First-principles data

DFT (r2SCAN) predicts that VSe in P63/mmc (+2.4% uniaxial strain along [1-100]) (remark: not the ground state) has a volume of 19.5 Å³ per atom. In the lab, unstrained VSe (P63/mmc) shows a volume of 16.59 Å³/atom (diffraction).
PET-OMat-S (machine-learned potential) predicts that C15 NbCo2 in Fd-3m (+1.5% axial strain in the [001] direction) has a volume of 12.7 Å³ per atom. In experiments on unstrained NbCo2 (Fd-3m), the volume is 12.95 Å³/atom (diffraction).
rigid-ion Morse (force field) predicts that CaSc2O4 in Pnma (pressure: 20 GPa) has a volume of 10.8 Å³ per atom. Experimentally, CaSc2O4 (Pnma) at ambient pressure has a volume of 11.80 Å³/atom (diffraction).
DFT-PBEsol gives Ca3Zn2As4 in C2/m a volume of 21.5 Å³ per atom.
rigid-ion Morse (force field) predicts that Li14Mn2O9 in P-3 (+3% biaxial strain in the (0001) plane) has a volume of 9.8 Å³ per atom.
hybrid DFT (HSE06) gives YbBiO4 in I41/amd a volume of 14.8 Å³ per atom.
rev-vdW-DF2 gives MoO3 in Cmcm (+0.5% axial strain in the [010] direction) a volume of 12.8 Å³ per atom. Experimentally, unstrained MoO3 (Pnma) has a volume of 12.68 Å³/atom (diffraction).
MACE-MPA-0+D3(BJ) (machine-learned potential) gives AlInCl6 in C2/c a volume of 25.0 Å³ per atom.